Simulation summary

We ran rev-vdW-DF2 on Pd4Te3SeBr8 in Cm and found that its cell volume per atom is 25.9 A^3/atom.
We ran DFT-PBEsol on SrCu3Si4O12 in Im-3 and found that its cell volume per atom is 8.6 A^3/atom.
We ran MACE-MPA-0 (machine-learned potential) on the Pt-Cu-Ag-Pb compound Pt4Cu3AgPb8 in P-3m1 and found that its cell volume per atom is 23.2 A^3/atom.
When the silver aluminum gallium telluride Ag4Al3GaTe8 in Cm (-3% uniaxial strain along [001]) is calculated with DFT-r2SCAN, the cell volume per atom is 30.7 A^3/atom.
In the lab, PbZrO3 (Pbam) shows a volume of 14.27 Å³/atom (100 K, diffraction). When PbZrO3 in P21/m is calculated with DFT-PBEsol, the cell volume per atom is 13.7 A^3/atom.
We ran DFT-HSE06 on Sr4Sb2S in I4/mmm and found that its cell volume per atom is 36.8 A^3/atom.
Experiment gives BaS (Fm-3m) a volume of 32.58 Å³/atom (diffraction). We ran DFT-PBEsol on barium sulfide in P6_3/mmc and found that its cell volume per atom is 31.3 A^3/atom.
When Ga4AlAs3Sb2 in Imm2 is calculated with DFT-r2SCAN, the cell volume per atom is 25.1 A^3/atom.